Simulation summary

Compound	Symmetry	measured	Method	Volume [Å³/atom]
hexagonal Bi1 C2 Ge1 Hf4	P-6m2, no. 187	-	PBEsol	17
orthorhombic La1 P5 Y4	Immm, no. 71	-	SevenNet-0 (machine-learned potential)	24
beta-SbO2	C2/c	volume 12.66 Å³/atom (diffraction)	GAM	13
BaGa4	I4/mmm	volume 22.48 Å³/atom (diffraction)	PBEsol	22
monoclinic ordered Ta1.25Nb0.75N3	Pm, no. 6	-	PBEsol	10
Mg2Sc3Hf	P4/mmm	-	r2SCAN	23
orthorhombic Mg3 S1 Se2	Immm, no. 71	-	PBEsol	19
monoclinic Al1 Ba2 Li1 S4	P21/m, no. 11	-	HSE06	25
orthorhombic Bi1 In3 S2 Se1 Te3	Imm2, no. 44	-	r2SCAN	28
hexagonal F6 Hf1 K2	P-62m, no. 189	-	SevenNet-l3i5 (machine-learned potential)	14
trigonal Ag3 Ca1 Sr2	P-3m1, no. 164	-	r2SCAN	28
tetragonal N5 Nb1 Y4	I4, no. 79	-	r2SCAN	14
orthorhombic Ba1 In2 Rh1	Cmcm, no. 63	-	PBEsol	25
hexagonal Cr6 Ge5 Nb1 Sn1	P-6m2, no. 187	-	PBEsol	14
CsCoF3	P63/mmc	CsCoF3 (R-3m): volume 16.69 Å³/atom (diffraction)	r2SCAN	18
orthorhombic ordered Ba0.5Ca0.5O	Pnma, no. 62	-	PBEsol	17
orthorhombic Ag1 Ga1 Mg6	Fmmm, no. 69	-	PET-OMat-S (machine-learned potential)	21
GeSe	P63/mmc	GeSe (Pnma): volume 22.57 Å³/atom (diffraction)	PBEsol	22
tetragonal Pd8 Pt4 Ti1 Zr3	I4/mmm, no. 139	-	PET-OMAD-S (machine-learned potential)	15
monoclinic Ga4 Pt2 Y3	C2/m, no. 12	-	r2SCAN	20
monoclinic Au5 Ta1	C2/m, no. 12	-	r²SCAN+rVV10	17
hexagonal At2 Sn1	P63mc, no. 186	-	r²SCAN+rVV10	43
tetragonal Au1 Cu1 Pt1 Ti1	I-4m2, no. 119	-	r2SCAN	15
monoclinic O6 Sn1 V2	Cm, no. 8	-	r2SCAN	11